First-principles data

Task: estimate the r²SCAN result for Cs2Ba(SeO3)2 [R-3m].
Answer: theoretical bandgap 4.67 eV

Q: What does r²SCAN give for LaRh2B2C [I4/mmm]?
A: The theoretical bandgap is 0.00 eV.

Q: What does HSE06 give for Sr5Bi2Te2S6 [P-3m1]?
A: The theoretical bandgap is 1.60 eV.

Task: estimate the HSE06 result for ordered Ba0.5Sr0.5S [P4/mmm].
Answer: theoretical bandgap 3.24 eV

Task: estimate the r2SCAN+rVV10 result for Sb2Se5 [Fdd2].
Answer: theoretical bandgap 1.14 eV

Q: What does DD-r2SCANH with spin-orbit coupling give for Ra3Ge4P6 [P21/m]?
A: The theoretical bandgap is 1.25 eV.

Q: What does r²SCAN give for Gd3As2Te [C2/m]?
A: The theoretical bandgap is 0.00 eV.

Q: What does HSE06 give for BaTe4O9 [C2/c]?
A: The theoretical bandgap is 4.30 eV.

Q: What does r²SCAN give for scandium nickel silicide (ScNiSi) [Pnma]?
A: The theoretical bandgap is 0.00 eV.

Task: estimate the G0W0 with spin-orbit coupling result for orthorhombic Sb2S3.
Answer: theoretical bandgap 1.86 eV
When Sb2S3 (Pnma) is measured, the band gap is 1.7 eV (orthorhombic stibnite, single crystal, optical absorption).

Q: What does HSE06 give for Sr2PF [Pmmn]?
A: The theoretical bandgap is 1.60 eV.

Q: What does r²SCAN give for lithium copper iron oxide (Li5Cu2Fe5O12) [C2]?
A: The theoretical bandgap is 0.93 eV.

Task: estimate the r²SCAN result for yttrium zirconium nitride (Y3Zr2N4) [P-3m1].
Answer: theoretical bandgap 0.00 eV

Task: estimate the r²SCAN result for the Ti-Cu-Bi compound Ti5CuBi3 [P63/mcm].
Answer: theoretical bandgap 0.00 eV

Q: What does HSE06 give for yttrium vanadium oxide (Y3VO6) [Cmc21]?
A: The theoretical bandgap is 3.06 eV.

Q: What does r2SCAN+U give for zinc nickel oxide (ZnNi2O4) [I41/a]?
A: The theoretical bandgap is 0.19 eV.

Q: What does r²SCAN give for the Hf-Co-Al compound Hf2CoAl3 [P63/mmc]?
A: The theoretical bandgap is 0.00 eV.

Task: estimate the HSE06 result for ordered Sr0.5Ca0.5O2 [P4/mmm].
Answer: theoretical bandgap 4.77 eV

Q: What does HSE06 give for calcium oxide (CaO3) [Aea2]?
A: The theoretical bandgap is 4.68 eV.

Q: What does HSE06 give for copper cadmium aluminum telluride (CuCdAlTe3) [Cm]?
A: The theoretical bandgap is 1.52 eV.

Q: What does HSE06 give for Sc2GeTe4 [C2/m]?
A: The theoretical bandgap is 0.80 eV.

Task: estimate the HSE06 result for half-Heusler ScAuSn [F-43m].
Answer: theoretical bandgap 0.31 eV

Task: estimate the HSE06 result for ZnGaON [Pmc21].
Answer: theoretical bandgap 1.79 eV

Task: estimate the G0W0 with spin-orbit coupling result for zinc beryllium telluride (ZnBe3Te4) [P-43m].
Answer: theoretical bandgap 2.87 eV